Simulation summary

ordered Hf0.25Zr0.25Ti0.5O2 (No. 82)
functional: PBE
volume: 10.9 Å³ per atom

ordered Ge0.3Si0.7 (No. 160), -1.6% biaxial strain in the (010) plane
functional: GFN1-xTB (tight binding)
volume: 22.1 Å³ per atom

Ba4OBr6 (No. 186), -1.5% uniaxial strain along [0001]
functional: PBE
volume: 34.9 Å³ per atom

Sn2C3Si3 (Cm)
functional: PET-OMat-S (machine-learned potential)
volume: 15.5 Å³ per atom

high tridymite (SiO2), +1.2% uniaxial strain along [11-20]
functional: non-SCC DFTB (tight binding)
volume: 16.3 Å³ per atom
observed: unstrained SiO2 (P63/mmc): volume 15.23 Å³/atom (diffraction)

Sn4SiGe5 (Imm2), -1.5% uniaxial strain along [010]
functional: r2SCAN
volume: 27.0 Å³ per atom

InB3N2As2 (No. 160)
functional: PET-OMat-S (machine-learned potential)
volume: 12.6 Å³ per atom

Sb2Te3 (No. 166)
functional: CHGNet 0.3.0+D3(BJ) (machine-learned potential)
volume: 31.6 Å³ per atom
observed: volume 31.97 Å³/atom (302 K, diffraction)

LiHgTe (No. 62)
functional: PBEsol
volume: 23.3 Å³ per atom

ordered Zr0.8Hf0.2N (No. 166)
functional: PBEsol
volume: 11.7 Å³ per atom

TaZr2TiSe8 (No. 12), +0.75% biaxial strain in the (100) plane
functional: PBE+D3(BJ)
volume: 22.7 Å³ per atom

Rb2MgCaF6 (No. 225), -1% uniaxial strain along [001]
functional: PET-OMat-S (machine-learned potential)
volume: 15.9 Å³ per atom

LiAlNb2O6 (Pmm2), at 6 GPa
functional: MACE-MPA-0 (machine-learned potential)
volume: 11.5 Å³ per atom

InPd2 (No. 194), at 6 GPa
functional: optB86b-vdW
volume: 16.1 Å³ per atom

ordered In0.5Ga0.5S0.125Se0.875 (No. 156)
functional: LDA
volume: 25.2 Å³ per atom

RuCaBaO4 (No. 107), -3% biaxial strain in the (001) plane
functional: CHGNet 0.3.0 (machine-learned potential)
volume: 14.2 Å³ per atom

PdCo (No. 166), at 4.5 GPa
functional: MEAM (force field)
volume: 12.9 Å³ per atom

ordered Sn0.5Si0.5Ge2Pb (No. 38), -1.5% biaxial strain in the (010) plane
functional: r2SCAN
volume: 27.6 Å³ per atom

Zn2PI (P3m1)
functional: LDA
volume: 24.2 Å³ per atom

rock-salt NbC (No. 225), -2.4% biaxial strain in the (001) plane
functional: PET-OMat-S (machine-learned potential)
volume: 11.0 Å³ per atom
observed: unstrained NbC (Fm-3m): volume 11.16 Å³/atom (diffraction)

ordered MgSn0.5Ge0.5O3 (No. 146)
functional: rigid-ion Morse (force field)
volume: 10.7 Å³ per atom

ordered ZnS0.5Se0.5 (No. 115), -1.5% uniaxial strain along [100]
functional: PBE+D3(BJ)
volume: 20.8 Å³ per atom

YLuO3 (No. 156), -1% biaxial strain in the (0001) plane
functional: PBEsol
volume: 12.6 Å³ per atom

GaCuSe2 (No. 31), -1% biaxial strain in the (100) plane
functional: PET-MAD-S 1.6 (machine-learned potential)
volume: 21.8 Å³ per atom
observed: unstrained GaCuSe2 (I-42d): volume 21.76 Å³/atom (293 K, diffraction)

Fe2BaP2 (No. 139), at 2.5 GPa
functional: PBEsol
volume: 16.8 Å³ per atom
observed: Fe2BaP2 (I4/mmm) at ambient pressure: volume 18.35 Å³/atom (diffraction)

Ge2Ni2O5 (P-3m1)
functional: vdW-DF
volume: 12.9 Å³ per atom

In2Mn2N3Cl3 (P-6m2)
functional: PET-OMat-S (machine-learned potential)
volume: 16.8 Å³ per atom

Zn (No. 225)
functional: LAK
volume: 15.3 Å³ per atom
observed: Zn (P63/mmc): volume 15.21 Å³/atom (diffraction)

Bi2AuAgBa2 (No. 187), -1% uniaxial strain along [0001]
functional: PET-OMat-S (machine-learned potential)
volume: 33.9 Å³ per atom

Cu2La2SrO6 (No. 139)
functional: SevenNet-l3i5 (machine-learned potential)
volume: 13.6 Å³ per atom

delta-WN (No. 187)
functional: revPBE
volume: 10.4 Å³ per atom
observed: volume 10.23 Å³/atom (diffraction)

NiCo3Si8 (No. 47), +1% uniaxial strain along [001]
functional: GFN1-xTB (tight binding)
volume: 13.9 Å³ per atom